Calculated properties

Task: estimate the SCAN+rVV10 result for YScCO (space group R-3m).
Answer: calculated band gap 0.58 eV

Q: What does hybrid DFT (HSE06) give for ordered CaMg0.5Hg0.5Sb2 (space group I-4m2) (on the lattice of Ca2MgHgAs4)?
A: The calculated band gap is 0.00 eV.

Task: estimate the AM05 result for ordered In2.5Al0.5N2P (space group P3m1) (-2% uniaxial strain along [11-20]).
Answer: calculated band gap 0.00 eV

Q: What does hybrid DFT (HSE06) give for RbCdSbCl6 (space group P312) (+2.4% biaxial strain in the (0001) plane)?
A: The calculated band gap is 4.23 eV.

When Y2O3 (Ia-3) is measured, the band gap is 5.6 eV (cubic).
Task: estimate the hybrid DFT (HSE06) result for bixbyite yttrium oxide.
Answer: calculated band gap 5.66 eV

Q: What does DFT (r2SCAN) give for Mn2Ni2PdCu (space group P4/mmm)?
A: The calculated band gap is 0.00 eV.

Q: What does hybrid DFT (HSE06) give for TiFePtZn (space group F-43m) (remark: doubtful)?
A: The calculated band gap is 0.68 eV.

Task: estimate the PBEsol+D3 result for Al7PAs2Sb4 (space group R3m) (at 6 GPa).
Answer: calculated band gap 0.38 eV

Task: estimate the DFT (PBEsol) result for Pb3ZnSe2Te2 (space group Pmm2).
Answer: calculated band gap 0.22 eV

Q: What does BEEF-vdW give for Mg5Ag3 (space group Cmmm)?
A: The calculated band gap is 0.00 eV.

Task: estimate the DFT (r2SCAN) result for La2Li3AlGe4 (space group P-4m2) (on the lattice of La2Li3AlSn4).
Answer: calculated band gap 0.00 eV

Task: estimate the HSE06+D3(BJ) result for C6H4ClNO2 (space group P1).
Answer: calculated band gap 4.40 eV

In experiments on Li3VO4 (Pmn21), the optical gap is 3.87 eV (single crystal, UV-visible transmission edge).
Task: estimate the DFT (PBEsol) result for lithium orthovanadate (space group C2/m).
Answer: calculated band gap 0.87 eV

Task: estimate the HSE03 result for BaLi4Sb2 (space group R-3m).
Answer: calculated band gap 0.88 eV

Task: estimate the hybrid DFT (HSE06) result for La3Pt2N3P2 (space group I4/mmm).
Answer: calculated band gap 0.00 eV

Q: What does rMS-RPBEl give for VCoGe (space group P63mc)?
A: The calculated band gap is 0.00 eV.

Task: estimate the DFT (r2SCAN) result for bismuth scandate (space group R3m).
Answer: calculated band gap 1.39 eV

Task: estimate the DFT (r2SCAN) result for ordered ScHf0.5Ti0.5RuCo (space group P4mm) (+3.38% shear strain between [001] and [110]).
Answer: calculated band gap 0.00 eV

Task: estimate the PBEsol+DMFT result for WNbSi3C5 (space group P3m1).
Answer: calculated band gap 0.00 eV

Q: What does hybrid DFT (HSE06) give for FrCsPtH2 (space group P4/mmm)?
A: The calculated band gap is 2.08 eV.

Task: estimate the hybrid DFT (HSE06) result for CrMo2C2 (space group R-3m).
Answer: calculated band gap 0.00 eV

Task: estimate the MS-PBEl result for Sr2CuAuO4 (space group C2/m).
Answer: calculated band gap 1.44 eV

Q: What does hybrid DFT (HSE06) give for In3AlGa2P3Sb3 (space group P31c)?
A: The calculated band gap is 0.65 eV.

When WO3 (P21/c) is measured, the band gap is 2.6 eV (n-type).
Task: estimate the DD-RSH-CAM+SOC result for monoclinic tungsten trioxide (space group P21/c) (+0.5% biaxial strain in the (010) plane).
Answer: calculated band gap 3.31 eV